Computed values

Cs2SiS3 (No. 12), Na in an interstitial position; the study of a defect (r2SCAN, against HSE06's band edges, with one trapped carrier's self-interaction removed); defect formation enthalpy at mid-gap EF under the growth conditions most favourable to the defect: 0.69 eV; interstitial E_f at EF = Eg/2 (elemental chemical potential): -0.40 eV
Ba2Si3O8 (dibarium trisilicate) (No. 4); DFT-r2SCAN; theoretical density: 3.96 g/cc; energy above the convex hull of competing phases: 0 meV/atom; cohesive energy per atom: 6.34 eV per atom; vs experiment: Ba2Si3O8 (phase not stated): density = 3.93 g/cm³ (given as specific gravity)
BaRu2Ge2 (No. 139); DFT-r2SCAN; enthalpy of formation: -0.51 eV per atom
NbIr5 (No. 65); DFT-r2SCAN; volume per atom: 14.7 Å³/atom
AlTi4N3 (P63/mmc); DFT-r2SCAN; volume per atom: 11.2 Å³/atom; vs experiment: volume = 11.33 Å³/atom (diffraction)
half-Heusler ZrIrAs (No. 216); DFT-HSE06; calculated band gap Eg: 1.06 eV
Ni3Sn (0001) (No. 194), spin-unpolarized; DFT-PBEsol; work function φ: 4.83 eV
La2B4O9 (No. 2); DFT-r2SCAN; theoretical density: 4.99 g/cc; energy above the convex hull of competing phases: 8 meV/atom; cohesive energy per atom: 6.94 eV per atom
HfTi5N5 (No. 12), Y in dilute solid solution; DFT-r2SCAN; solution energy of Y: 0.54 eV; heat of solution of yttrium at its solubility limit: 1.24 eV; volume change per Y solute atom: 8.9 Å^3
NaTeF5 (sodium pentafluorotellurate(IV)) (No. 62); DFT-r2SCAN; theoretical density: 3.86 g/cc; energy above the convex hull of competing phases: -46 meV/atom; cohesive energy per atom: 3.62 eV per atom
Ba16Sc7TiMo8O48 (No. 42); r2SCAN+U; mean sound velocity (Debye average): 4.31 km s⁻¹; maximum sound velocity over all directions: 6.89 km s⁻¹; minimum acoustic velocity v_min over all propagation directions: 3.74 km s⁻¹; longitudinal acoustic impedance of the polycrystalline aggregate: 41.6 MRayl; κ_min (Cahill, 300 K): 1.16 W m⁻¹ K⁻¹
Al2BiP (No. 122), Na in an interstitial position; the study of a defect (r2SCAN+rVV10, against HSE06's band edges); defect formation enthalpy at mid-gap EF under the growth conditions most favourable to the defect: 1.27 eV; interstitial E_f at EF = Eg/2 (elemental chemical potential): 0.49 eV
Na4NpSe5 (No. 87); DFT-r2SCAN; volume per atom: 25.3 Å³/atom
CaPb7Zr4Ti4O24 (Fmm2); r2SCANh; volume per atom: 13.4 Å³/atom
ScTa3O9 (No. 15); DFT-HSE06; calculated band gap Eg: 5.40 eV
Li2SrSiS4 (I-42m); DFT-r2SCAN; magnetization M: 0.00 μ_B/atom